Simulation summary

CsAgSn3 (I4mm) by r²SCAN => volume per atom 31 Å^3/atom
tetragonal ZnGa2SiN4 (I-42m, #121) by r²SCAN => volume per atom 11 Å^3/atom
orthorhombic Ti3AlN (Cmcm, #63) by LDA => volume per atom 13 Å^3/atom
Hg2Ni2SF6 (Fd-3m) by r²SCAN => volume per atom 14 Å^3/atom
tetragonal CaZn11 (I41/amd, #141) by r²SCAN => volume per atom 16 Å^3/atom
cubic magnesium silver antimonide (MgAgSb) (F-43m, #216) by r²SCAN => volume per atom 23 Å^3/atom [experiment: MgAgSb (I-4c2): volume = 22.27 Å³/atom (diffraction)]
tetragonal Tm5Ir4Ge10 (P4/mbm, #127) by r²SCAN => volume per atom 19 Å^3/atom
monoclinic Ta2VS6 (Cm, #8) by r²SCAN+rVV10 => volume per atom 19 Å^3/atom
triclinic Ba2Zr3WF20 (P1, #1) by r²SCAN => volume per atom 15 Å^3/atom
rhombohedral LaIr3 (R-3m, #166) by r²SCAN => volume per atom 19 Å^3/atom
cubic Na3Os4O12 (Im-3, #204) by r²SCAN => volume per atom 11 Å^3/atom
monoclinic Ca2CuGa (P21/m, #11) by r²SCAN => volume per atom 25 Å^3/atom